First-principles data

Within HSE12, Au₂Ag₈InSb (No. 12) is found to have a mean atomic volume of 18.5 Å^3/atom. Measurements on unstrained ScCo2Sn (Fm-3m) find an ordered moment of 0.55 μB (for Co, magnetization at 5 K). L21 ScCo₂Sn (+1.5% isotropic strain within the (001) plane) was studied in LDA, where its near-Fermi-level density of states (DOS, window half-width ≈ 0.2 eV) equals 0.490 states/eV per atom, its average electron speed at the Fermi level equals 3.450 10⁵ m/s, its spin polarization around the Fermi energy equals 55.99 % and its max. atomic spin moment m_s equals 0.595 μ_B. Within LDA, Hg₂GeSiAs₄ (No. 121) is found to have a heat of formation of 0.08 eV atom⁻¹. Within SCAN+rVV10, Pb₅CdS₆ (No. 12) (remark: doubtful: it includes the strain energy of another functional's geometry) is found to have a heat of formation of -0.63 eV atom⁻¹.